DFT results

Co2Hf in Fd-3m by CHGNet 0.3.0 (machine-learned potential) → volume 13 Å³ per atom [expt.: volume 13.68 Å³/atom (diffraction)]
ordered Mo0.5W0.5Te2 in P-3m1 by rev-vdW-DF2 → volume 25 Å³ per atom
NNbO in I41md, (001) in-plane biaxial strain of -1.5% by GGA-PBEsol → volume 13 Å³ per atom [expt.: unstrained NNbO (P21/c): volume 10.65 Å³/atom (diffraction)]
ordered Cd0.5Zn0.5Te in P3m1 by GGA-PBE → volume 33 Å³ per atom
CGe9 in R3m by LDA → volume 20 Å³ per atom
Sn4C3Ge in R3m by rev-vdW-DF2 → volume 19 Å³ per atom
AlAs6Ga5 in Cm by r²SCAN → volume 23 Å³ per atom
2H-germanium, (10-10) in-plane biaxial strain of -2.4% by Tersoff (force field) → volume 22 Å³ per atom [expt.: unstrained Ge (Fd-3m): volume 22.64 Å³/atom (298 K, diffraction)]
C7Si in P-43m, (001) in-plane biaxial strain of +0.8% by GFN1-xTB (tight binding) → volume 7 Å³ per atom
BaSn2Zn2 in P4/nmm by GGA-PBEsol → volume 25 Å³ per atom [expt.: volume 24.92 Å³/atom (diffraction)]
hcp Co in P63/mmc, at 20 GPa by GGA-PBEsol → volume 10 Å³ per atom [expt.: Co (P63/mmc) at ambient pressure: volume 11.08 Å³/atom (diffraction)]
MnP2V in Pmn21, -3% uniaxial deformation along [100] by PET-MAD-S 1.6 (machine-learned potential) → volume 12 Å³ per atom
MnTe in Fm-3m by rSCAN (remark: not the ground state) → volume 25 Å³ per atom [expt.: MnTe (P63/mmc): volume 25.08 Å³/atom (diffraction)]
In2GaAl2P5 in Cm by MACE-MPA-0 (machine-learned potential) → volume 23 Å³ per atom
N2ScTi in P3m1 by PET-OMat-S (machine-learned potential) → volume 10 Å³ per atom
AlO6Pb2Ta in Pmm2 by r²SCAN → volume 12 Å³ per atom
ordered Sn0.5Ge0.5O2 in Imm2 by GGA-PBE → volume 11 Å³ per atom
GaSb in Fm-3m by SevenNet-0 (machine-learned potential) → volume 24 Å³ per atom
yttrium oxide in P-4m2 by GGA-PBEsol → volume 15 Å³ per atom [expt.: Y2O3 (Ia-3): volume 14.89 Å³/atom (diffraction)]
GeHgO3 in R32, at 6 GPa by GGA-PBEsol → volume 11 Å³ per atom
W2MoSi6 in C222, +1.5% uniaxial strain along [100] by GGA-PBEsol → volume 13 Å³ per atom
tetragonal barium titanate, (100) in-plane biaxial strain of -1.5% by GGA-PBE → volume 13 Å³ per atom [expt.: unstrained BaTiO3 (P4mm): volume 12.81 Å³/atom (298 K, diffraction)]
nickel titanate in R3c, (0001) in-plane biaxial strain of +1% by PET-OMat-S (machine-learned potential) → volume 11 Å³ per atom [expt.: unstrained NiTiO3 (R-3): volume 10.08 Å³/atom (diffraction)]
ordered CdSe0.75Te0.25 in P3m1 by PET-OMat-S+D3(BJ) (machine-learned potential) → volume 30 Å³ per atom
Ti2WNiSi4 in Pm, -2% biaxial strain in the (100) plane by GGA-PBEsol → volume 13 Å³ per atom
PbSn2C3 in P3m1, -2% uniaxial strain along [0001] by PBE+D3 → volume 17 Å³ per atom
Ge2NiPt3Si2 in Pm by r²SCAN → volume 15 Å³ per atom
cubic perovskite strontium zirconate by SevenNet-0 (machine-learned potential) → volume 15 Å³ per atom [expt.: SrZrO3 (Pnma): volume 13.79 Å³/atom (diffraction)]
ordered In0.5Ga0.25Al0.25P in R3m, -2.4% uniaxial deformation along [11-20] by PET-MAD-S 1.6+D3(BJ) (machine-learned potential) → volume 22 Å³ per atom
NbO8Ti2W in Pm by LDA → volume 11 Å³ per atom
ordered Hf0.5Zr0.5N in P-6m2 by PET-MAD-S 1.6 (machine-learned potential) → volume 12 Å³ per atom
GeSiSn in P3m1, +2.4% uniaxial deformation along [0001] by r²SCAN → volume 26 Å³ per atom